Calculated properties

[r²SCAN] rhombohedral perovskite LaAlO₃, uniaxial strain ∥ [112̄0]: +1%: calculated smallest direct gap = 4.249 eV; vs expt.: unstrained LaAlO3 (perovskite, R-3c): band gap 5.6 eV
[PET-OMat-S (machine-learned potential)] zincblende AlN, biaxially strained by +1.5% in the (001) plane: mean lattice thermal conductivity at 300 K = 241.2 W/(m K), lattice thermal conductivity across the c axis at 300 K = 244.1 W/(m K), lattice thermal conductivity along the c axis at 300 K = 235.4 W/(m K), mean lattice thermal conductivity at 300 K with a single isotope of each element = 241.6 W/(m K); vs expt.: unstrained AlN (P63mc): thermal conductivity 180 W/(m K) (substrate ceramic); unstrained AlN (phase not stated): thermal conductivity 254 W/(m K) (ceramic, 293 K, sintered with Y2O3 24 h at 1900 C, no grain boundary phase left, 0.04 wt% O, laser flash); unstrained AlN (wurtzite, P63mc): thermal conductivity 2.5 W/(cm K) (single crystal, 300 K)
[SCAN] hcp In (P63/mmc): volume = 26 Å³ per atom; vs expt.: In (I4/mmm): volume 26.02 Å³/atom (diffraction)
[GGA-PBEsol] SrNiGe₃ (I4mm): elastic constant C33 = 142.6 GPa, elastic constant C44 = 51.22 GPa, Drude plasma energy (mean over directions) = 4.842 eV, Drude plasma energy (in the basal plane) = 5.196 eV, Drude plasma energy (along c) = 4.042 eV, resistivity times mean free path, ρλ (mean over directions) = 15.62 10⁻¹⁶ Ω m²